According to PBE+D3(BJ), Ga2NP [P-6m2] has a N(E) within ~0.2 eV of E_F of 0.068 states/eV per atom. At the PBE+U level, EuAu3In3 [Pmmn] shows a magnetization M of 1.01 Bohr magnetons per atom. At the DFT (LDA) level, SiGeO₄ [Pnc2] shows a calculated band gap E_g of 2.83 eV. According to DFT-PBEsol, WNiSi₂ [P4/mmm] has a ΔE_f of -0.21 eV per atom. According to DFT-PBEsol, KTaO₃ [Pm3̄m] ((001) in-plane biaxial strain of -1.2%) (remark: without LO-TO splitting) has a top zone-centre optical mode of 578 cm⁻¹. In experiments on unstrained KTaO3 (Pm-3m), the highest zone-centre phonon is 546 cm⁻¹ (single crystal, 300 K, hyper-Raman scattering). At the GFN1-xTB (tight binding) level, B₄N₃P [Cm] ((001) in-plane biaxial strain of -1.5%) shows a V/N of 7.3 Å3/atom. At the PET-MAD-S 1.6+D3(BJ) (machine-learned potential) level, CdV₂O₆ [Fm3̄m] shows a polycrystalline longitudinal sound velocity of 8.350 km s⁻¹, a v_t (polycrystal) of 4.443 km s⁻¹ and a Debye characteristic temperature from elastic data of 660.7 K. At the DFT-PBEsol level, Ag₃Cu₃Sn₂ [Pm] ((001) in-plane biaxial strain of -0.75%) shows a N(E) within ~0.2 eV of E_F of 0.231 states/eV per atom, a strain-induced change in total energy of 0.464 meV per atom and an avg. in-plane stress (+ = tension) of -0.658 GPa. According to DFT-PBEsol, Cr₂SbTe [P6̄m2] ((0001) in-plane biaxial strain of -2.4%) has a magnetization M of 1.51 Bohr magnetons per atom. At the MACE-MPA-0 (machine-learned potential) level, ZrV₃N₄ [Pm3̄m] shows a polycrystalline longitudinal sound velocity of 7.471 km s⁻¹, a v_t (polycrystal) of 3.755 km s⁻¹ and a Debye characteristic temperature from elastic data of 587.3 K. According to vdW-DF2, LaBi₃O₈ [Cm] (remark: doubtful) has a reciprocal of the direction-averaged inverse hole effective mass of 2.683 m0. At the LAK level, a two-dimensional crystal of PbSe (-2% equibiaxial in-plane strain) (remark: doubtful) shows a CBM effective mass of 0.14 m0. At the GW (G0W0@PBE) level, NbCoPb [F4̄3m] ((110) in-plane biaxial strain of +1.5%) shows a calculated minimum vertical band gap of 1.539 eV. At the revTPSS level, ZrS₂ [Fm3̄m] (remark: doubtful) shows a N(E) within ~0.2 eV of E_F of 0.142 states/eV per atom. At the WC level, TaWReAsP₂ [Cm] shows a N(E) within ~0.4 eV of E_F of 0.494 states/eV per atom. At the PW91 level, a two-dimensional crystal of BiSb₃Se₆ (remark: doubtful) shows a reciprocal of the direction-averaged inverse hole effective mass of 1.154 m0.